GdLuO3 in Pnma
functional: DFT-r2SCAN
volume: 13 Å³ per atom

K2RuCl6 (potassium hexachlororuthenate(IV)) in I4/mmm
functional: r²SCAN+rVV10
volume: 25 Å³ per atom

Fe3Sb in Pm-3m
functional: DFT-r2SCAN
volume: 14 Å³ per atom

Mo2N3V in P63mc
functional: DFT-r2SCAN
volume: 10 Å³ per atom

LiNbO3 (LN) in P42/mnm
functional: DFT-r2SCAN
volume: 19 Å³ per atom
measured: LiNbO3 (R3c): volume = 10.62 Å³/atom (diffraction)

c-silicon
functional: DFT-r2SCAN
volume: 20 Å³ per atom
measured: volume = 20.02 Å³/atom (298 K, diffraction)

CsF2HO2Tc in P21/m
functional: DFT-r2SCAN
volume: 16 Å³ per atom

Ba3BiCaI5 in Cmmm
functional: vdW-DF-cx
volume: 48 Å³ per atom

Cd2CsLi3Se4 in P3m1
functional: DFT-r2SCAN
volume: 25 Å³ per atom

Ga2Gd in P6/mmm
functional: DFT-PBE
volume: 22 Å³ per atom
measured: volume = 21.30 Å³/atom (diffraction)

In2KPt in Cmcm
functional: DFT-r2SCAN
volume: 27 Å³ per atom

CrHg3O8Pb2 in P21/c
functional: r²SCAN+rVV10
volume: 16 Å³ per atom
measured: volume = 16.86 Å³/atom (293 K, diffraction)

Eu2GdO2Cl3 in C2/m
functional: DFT-PBE
volume: 23 Å³ per atom

BiCu2KO4 in P4/mmm
functional: r²SCAN+rVV10
volume: 13 Å³ per atom

Ag2Cl5IRe in Imma
functional: r²SCAN+rVV10
volume: 27 Å³ per atom

Cs5CoCl4F4 in Cmmm
functional: DFT-r2SCAN
volume: 30 Å³ per atom